- Hf2SnS3Se3, Sb substituting for Se (site 3 of 3) in a sheet, 1 in 9: GGA-PBE (remark: doubtful) electron work function 5.46 eV
- scheelite-type barium tungstate, (001) surface, 9.7 Å thin film: rSCAN computed minimum direct band gap 4.824 eV
- monoclinic Ni₃PtSi₄ [No. 6], Pt_Ni⁰ (site 3 of 3), 32-atom supercell: r2SCAN meta-GGA density of electronic states g(E) within roughly 0.4 eV on either side of the Fermi level 0.254 states/eV per atom
- tetragonal Al₃NiRu [No. 107], (100) surface, 10.7 Å thin film: GGA-PBE density of electronic states g(E) within roughly 0.2 eV on either side of the Fermi level 0.465 states/eV per atom
- HfZrS4 [C2/m], sheet, 1 layer: HSE06@PBE VBM depth below vacuum 6.96 eV
- hexagonal diamond tin, (0001) surface, H-terminated 3.8 Å slab: GGA-PBEsol surface energy referenced to the bulk and molecular H₂ 0.336 J/m²
- cubic PtZrGe [No. 216], (110) surface, 4.3 Å thin film: r2SCAN meta-GGA (remark: doubtful: it includes the strain energy of another functional's geometry) E_surf 1.91 J/m²
- tetragonal Li₂PtF₆ (lithium hexafluoroplatinate(IV)) [No. 136], (001) surface, 4.6 Å thin film: GGA-PBEsol computed electronic band gap 2.35 eV
- trigonal ZnSiN₂ (zinc silicon nitride) [No. 156]: HSE06@PBE computed minimum direct band gap 2.047 eV
- SnGeSe2 [Pmc21], sheet, 1 layer: GGA-PBE (remark: doubtful) electron affinity (EA) 3.68 eV
- tetragonal Pt₂Si (diplatinum silicide) [No. 139], (100) surface, 9.8 Å thin film: GGA-PBE electron work function 5.28 eV [lab value: Pt2Si (I4/mmm): work function = 5.6 eV (approximate mid-value of reported values)]
- monoclinic Al₉NbTa₂ [No. 12], (100) surface, 6.8 Å thin film: DFT-LDA E_surf 1.94 J/m²
- trigonal HfSiC₂ [No. 156], Al_Si (site 3 of 3), on 1 of 9 sublattice sites: HSE03 (remark: doubtful) total spin magnetic moment of the cell 0.000 μB, max. atomic spin moment m_s 0.044 μB
- Mo4S3TeSe4 [Pm]: DFT-LDA (remark: doubtful) effective mass of electrons 0.57 m_e
- orthorhombic NiPtGe₂ [No. 31], (100) surface, 7.3 Å thin film: PW91 (remark: doubtful: it includes the strain energy of another functional's geometry) E_surf 1.19 J/m²
- GaB2AsSb2 [Cm]: HSE06@PBE computed largest E_g near the Fermi energy 0.955 eV, computed occupied-unoccupied gap 0.955 eV
- LiAgO [P-42m], neutral Li vacancy, 24-atom cell, from the pure elements: GGA-PBEsol (remark: doubtful: it includes the strain energy of another functional's geometry) ΔE_f 3.11 eV
- MgZnCl4 [P2/m]: PBEsol+D3(BJ) computed electronic band gap 4.30 eV
- anatase titanium dioxide, (110) surface, 4.0 Å thin film: HSE06 hybrid DFT computed minimum direct band gap 3.439 eV [lab value: bulk TiO2 (anatase, I41/amd): smallest direct gap = 3.98 eV (experiment quoted from earlier work)]
- orthorhombic Ge₂SiC [No. 31]: GGA-PBEsol density of electronic states g(E) within roughly 0.4 eV on either side of the Fermi level 0.258 states/eV per atom
- orthorhombic NiPdSi₂ [No. 31]: GGA-PBEsol K_0 176 GPa
- trigonal Zn₂HgMgS₄ [No. 156], (11-20) surface, 7.8 Å thin film: HSE06@PBE computed minimum direct band gap 2.992 eV
- monoclinic Ga₄InSb₅ [No. 8]: GGA-PBEsol E_f -0.12 eV atom⁻¹
- monoclinic SnZr₂Hf₃O₂ [No. 5]: SCAN (remark: doubtful: it includes the strain energy of another functional's geometry) energy of mixing ΔE_mix (reference states: Hf₃Zr₃O₂ and Hf₃Sn₃O₂, both in space group P321) -10.51 meV/atom
- hexagonal AlSr₃N₃ [No. 176], (0001) surface, 5.3 Å thin film: GGA-PBEsol E_surf 0.57 J/m²
- orthorhombic SnSiO₄ [No. 20], (110) surface, 5.1 Å thin film: r2SCAN meta-GGA E_surf 0.46 J/m²
- rhombohedral AgLaO₂ [No. 166], Oᵢ⁰, 28-atom supercell: GGA-PBE largest displacement of a host atom 0.205 Å
- tetragonal TiHfN₂ [No. 129]: GGA-PBEsol density of electronic states g(E) within roughly 0.2 eV on either side of the Fermi level 0.387 states/eV per atom
- trigonal Al₄B₄Sb₅As₃ [No. 156], Si_As (next to 4 B), on 1 of 9 sublattice sites: GGA-PBE (remark: doubtful) total spin magnetic moment of the cell 0.231 μB, max. atomic spin moment m_s 0.025 μB
- hexagonal MoWTe₄ [No. 187], V_Te⁰ (next to 3 W), pure-element reservoirs, 24-atom supercell: rVV10 ΔE_f 2.65 eV
- tetragonal Ni₂B (dinickel boride) [No. 140]: GGA-PBEsol density of electronic states g(E) within roughly 0.2 eV on either side of the Fermi level 0.604 states/eV per atom
- orthorhombic Al₂In₃P₅ [No. 44], V_P⁰ (site 1 of 3), 30-atom supercell: HSE03 computed largest E_g near the Fermi energy 0.999 eV, computed occupied-unoccupied gap 0.246 eV, total spin magnetic moment of the cell 0.999 μB, max. atomic spin moment m_s 0.186 μB [lab value: Al2In3P5 (alloy, P63mc): band gap = 2.23 eV (nanostructure, 300 K, photoluminescence)]